Calculated properties

Calculations on baddeleyite-type titanium dioxide (P2₁/c, monoclinic) with DFT-PBEsol yield a cell volume per atom of 9.5 Å³/atom. As measured, it has a volume of 8.68 Å³/atom (diffraction).

With hybrid DFT (HSE06), we obtain for HfZr2Pt4Ge4 (Immm) (at 6 GPa) a cell volume per atom of 16.5 Å³/atom.

Calculations on ordered Ta₂.₅Nb₀.₅S₄ (Pm, monoclinic) (under 4.5 GPa pressure) with DFT-PBEsol yield a cell volume per atom of 18.0 Å³/atom.

Calculations on Cu₇S₅SeTe (R3m, rhombohedral) (under 12 GPa pressure) with PET-MAD-S 1.6 (machine-learned potential) yield a cell volume per atom of 16.6 Å³/atom.

With SevenNet-l3i5 (machine-learned potential), we obtain for nickel monosilicide (Pmmn, orthorhombic) (remark: doubtful: it relaxed to a cell whose proportions differ from the given one's by over 8%) a cell volume per atom of 11.7 Å³/atom. As measured, NiSi (Pnma) has a volume of 12.15 Å³/atom (diffraction).

Calculations on FeNi₅ (P4/mmm, tetragonal) with EAM (force field) yield a cell volume per atom of 10.7 Å³/atom.

With DFT-PBEsol, we obtain for Al₃NbMo₄ (P4/mmm, tetragonal) (-1% biaxial strain parallel to (100)) a cell volume per atom of 15.2 Å³/atom.

With PET-MAD-S 1.6 (machine-learned potential), we obtain for CaAg₂Se₄ (I4₁/a, tetragonal) (under 1 GPa pressure) (remark: doubtful: it relaxed to a cell whose proportions differ from the given one's by over 8%) a cell volume per atom of 24.8 Å³/atom.

Calculations on ordered Sn₀.₅Ge₀.₅S (R-3m, rhombohedral) with DFT-PBEsol yield a cell volume per atom of 21.2 Å³/atom.

With OFR2, we obtain for SrCaPt₄Sb₄ (P4mm, tetragonal) a cell volume per atom of 22.7 Å³/atom.

With DFT-PBEsol, we obtain for CoPtMn₂ (I-4m2, tetragonal) (remark: doubtful: it relaxed to a cell whose proportions differ from the given one's by over 8%) a cell volume per atom of 12.2 Å³/atom.

Calculations on HfPdNi₂Si₄ (Pm, monoclinic) (+2.4% [001] uniaxial strain) with DFT-PBEsol yield a cell volume per atom of 13.6 Å³/atom.